Computed values

Measurements on LiSrAl3N4 (P-1) find an optical gap of 4.7 eV. GGA-PBE predicts that LiSrAl3N4 (P-1) has a computed bandgap energy of 2.93 eV.
vdW-DF2 predicts that Sr2SnS3F2 (Pnma) has a computed Eg^dir of 1.65 eV.
In the lab, LiTaO3 (R3c) shows a longitudinal speed of sound of 6.19 km/s, a transverse speed of sound of 3.514 km/s (trigonal, 298 K, Hill average of single-crystal elastic constants) and a Debye temperature of 452 K (single crystal, diffraction). GGA-PBE gives ferroelectric LiTaO3 a compressional wave velocity vp of 5.63 km/s, a shear sound velocity of 3.36 km/s and a Debye temp. of 500 K.
Experiment gives NbS2Cl2 (C2/m) a volume of 21.75 Å³/atom (diffraction). r2SCAN+rVV10 predicts that NbS2Cl2 (C2/m) has an atomic volume of 21.6 A^3/atom.